Simulation summary

Formula & Space group & Case & Theory & Remark & Result & experiment \\
\hline
MgCu$_{4}$Sn & No. 216 & biaxially strained by +1% in the (001) plane & PET-OMAD-S (machine-learned potential) & - & volume 14.2 Å³/atom & - \\
Cs$_{2}$AgRhCl$_{6}$ & No. 164 & - & PET-OMAD-S (machine-learned potential) & - & bulk elastic modulus 9 GPa & - \\
RbO$_{2}$Cl & No. 63 & biaxially strained by +1% in the (001) plane & SevenNet-0 (machine-learned potential) & doubtful: it relaxed to a cell whose proportions differ from the given one's by over 8% & strain-induced change in total energy 0.364 meV per atom; mean in-plane stress (negative in compression) 0.260 GPa & - \\
NbCu2 & I4/mmm & - & r²SCAN & without LO-TO splitting & highest optical phonon frequency at Γ 225 cm⁻¹ & - \\
ZrSi$_{2}$O$_{6}$ & No. 162 & - & GGA-PBEsol & - & lowest zone-centre optic mode frequency (negative when imaginary) 206.6 cm⁻¹; average high-frequency dielectric constant 4.216; mean linear expansion coefficient α at 300 K 3.804 ×10⁻⁶ K⁻¹; basal-plane linear expansion coefficient α$_{⊥}$ at 300 K 3.807 ×10⁻⁶ K⁻¹; linear thermal expansivity along c at 300 K 3.797 ×10⁻⁶ K⁻¹; Grüneisen coefficient at a temperature of 300 K 1.034 & - \\
SnTe$_{2}$ & No. 194 & at the lattice parameters of TiTe$_{2}$ & r2SCAN+rVV10 & - & mean NN distance 3.005 angstrom; average Sn-site bond length (6 nearest neighbors) 3.005 angstrom & - \\
Pt & No. 194 & - & EAM (force field) & without LO-TO splitting & highest optical phonon frequency at Γ 154 cm⁻¹ & - \\
Mn$_{2}$B & No. 140 & - & HSE & - & volume 8.3 Å³/atom & volume 9.29 Å³/atom (diffraction) \\
AgCdAlTe3 & Cm & - & r2SCAN+rVV10 & doubtful & orientationally averaged effective hole mass (harmonic average) 0.623 m_0 & - \\
Ba$_{3}$NiO$_{4}$ & No. 167 & - & HSE & - & lowest zone-centre optic mode frequency (negative when imaginary) -753.7 cm⁻¹ & - \\
CaYIrRh3 & R3m & +1.2% shear strain between [0001] and [1-100] & HSEsol & - & theoretical E$_{g}$ 0.00 eV & - \\
PbLaAgSeTe2 & Cmcm & - & MACE-MPA-0 (machine-learned potential) & - & ΔE$_{f}$ -0.89 eV atom⁻¹ & - \\